* IrTe2 in P-3m1, +1.5% biaxial strain in the (11-20) plane: PBE+D3(BJ) density of states within about 0.2 eV of the Fermi level 0.572 states/eV per atom, mean Fermi velocity 5.812 10⁵ m/s, energy relative to the unstrained cell 3.104 meV/atom, mean in-plane stress, positive in tension 1.361 GPa
* MoSeTe, two-dimensional (2D) nanosheet: DFT (PBE) (remark: doubtful) electron affinity 4.2 eV
* Ni<sub>3</sub>Co<sub>4</sub> in I4/mmm: DFT (PBEsol) volume 10 Å³/atom
* omega-phase Zr: PET-OMat-S (machine-learned potential) lowest optical phonon at the zone centre (negative if imaginary) 82.59 cm⁻¹
* YPdC<sub>2</sub> in Amm2: PET-OMat-S (machine-learned potential) volume 14 Å³/atom
* CaCu<sub>2</sub>Si<sub>2</sub> in I4/mmm: DFT (PBEsol) volume 16 Å³/atom; vs expt.: volume 16.32 Å³/atom (diffraction)
* CuAu-ordered Ga<sub>2</sub>PAs in P-4m2: DFT (PBEsol) (remark: without LO-TO splitting) highest zone-center phonon frequency 344 cm-1
* Ga in Cmce: DFT (PBE) density of states within about 0.2 eV of the Fermi level 0.227 states/eV per atom, mean Fermi velocity 7.569 10⁵ m/s
* SiC in Imm2: DFT (PBEsol) volume 11 Å³/atom; vs expt.: SiC (R3m): volume 10.33 Å³/atom (diffraction)
* Hf<sub>6</sub>V<sub>3</sub>W<sub>4</sub>P in P6<sub>3</sub>/mmc: DFT (PBE) volume 19 Å³/atom
* ZrSiC<sub>2</sub> in P6<sub>3</sub>mc: PET-OMAD-S (machine-learned potential) shear modulus (Hill average) 56.21 GPa, Young's modulus (Hill average) 151.0 GPa, elastic constant C11 260.1 GPa, elastic constant C12 99.39 GPa, elastic constant C13 103.8 GPa, elastic constant C33 312.4 GPa
* FeCo2CSn in P4/mmm, +1.5% biaxial strain in the (001) plane: DFT (r2SCAN) computed band gap 0.0 eV
* FePb<sub>2</sub> in Pnnm, using the FeSb<sub>2</sub> cell parameters: DFT (PBEsol) density of states within about 0.2 eV of the Fermi level 0.594 states/eV per atom, spin polarisation near the Fermi level 6.49 %, largest spin moment on one atom 0.148 μB
* In<sub>4</sub>PbSiP<sub>4</sub> in Amm2: PET-OMAD-S (machine-learned potential) lowest optical phonon at the zone centre (negative if imaginary) 24.88 cm⁻¹
* MgZn in P63/mmc, +2% biaxial strain in the (0001) plane, other dimensions held: DFT-LDA density of states within about 0.4 eV of the Fermi level 0.321 states/eV per atom
* Zn<sub>3</sub>As<sub>2</sub> in Pn-3m, using the Zn<sub>3</sub>P<sub>2</sub> cell parameters: DFT (PBEsol) (remark: doubtful) density of states within about 0.2 eV of the Fermi level 0.142 states/eV per atom
* In<sub>2</sub>Ga<sub>2</sub>Se<sub>3</sub>Te in Fmm2, sheared by +3.6% between the [010] and [001] axes: PET-OMat-S (machine-learned potential) energy relative to the unstrained cell 1.257 meV/atom, shear stress 0.385 GPa
* GaIn2N3 in P-3m1, on the lattice of AlIn2N3: DFT (PBE) bulk modulus 205 GPa
* rock-salt SnAs in Fm-3m: revPBE density of states within about 0.2 eV of the Fermi level 0.320 states/eV per atom, mean Fermi velocity 14.71 10⁵ m/s, Drude plasma energy (mean over directions) 8.845 eV, resistivity times mean free path, ρλ (mean over directions) 9.320 10⁻¹⁶ Ω m²
* AlCo in Pm-3m, using the TiCo cell parameters: WC density of states within about 0.2 eV of the Fermi level 0.661 states/eV per atom, mean Fermi velocity 2.645 10⁵ m/s, largest spin moment on one atom 0.000 μB
* InPS<sub>2</sub>Te<sub>2</sub> in C2: PBE+D3(BJ) volume 29 Å³/atom
* ZrNi<sub>6</sub>Si<sub>6</sub> in P6/mmm, +1.5% strain applied along the [0001] axis: revTPSS density of states within about 0.4 eV of the Fermi level 0.585 states/eV per atom
* HfZr<sub>4</sub>O<sub>10</sub> in I4/m: DFT (PBE) formation energy -3.4 eV/atom
* BaHfO<sub>2</sub>F<sub>2</sub> in R3m, pressure: 1.5 GPa: DFT (PBE) volume 15 Å³/atom
* MnFe<sub>2</sub>PtGe<sub>2</sub> in P3m1, using the MnFe<sub>2</sub>NiGe<sub>2</sub> cell parameters: DFT (PBE) density of states within about 0.2 eV of the Fermi level 0.504 states/eV per atom, spin polarisation near the Fermi level 44.21 %, largest spin moment on one atom 3.108 μB
* CSi<sub>3</sub>O<sub>8</sub> in C2: DFT (PBEsol) volume 12 Å³/atom
* Au in Fm-3m: DFT (r2SCAN) bulk modulus 155 GPa; vs expt.: bulk modulus 165 GPa (typical value)
* Li<sub>2</sub>TaNbO<sub>6</sub> in R-3, pressure: 5 GPa: DFT (r2SCAN) mean electron effective mass 0.66 m_e
* Cs<sub>2</sub>SnI<sub>6</sub> double perovskite, -3% biaxial strain in (001), no Poisson relaxation: DFT (PBEsol) mean distance to the nearest neighbour 3.103 Å, shortest distance from Cs to its first shell of neighbours 3.963 Å, longest distance from Cs to its first shell of neighbours 4.025 Å
* CaHfNi4Si4 in C2/m, -2% uniaxial strain along [100]: PET-OMat-S (machine-learned potential) volume 14 Å³/atom
* Li<sub>6</sub>O<sub>2</sub>ClBr in P4/mmm: r2SCAN+D4 (remark: doubtful; without LO-TO splitting) highest zone-center phonon frequency 609 cm-1
* AlN in F-43m, +2.4% uniaxial strain along [111], other dimensions held: DFT (PBEsol) computed band gap 3.1 eV; vs expt.: unstrained AlN (zincblende, F-43m): band gap 5.4 eV (0 K)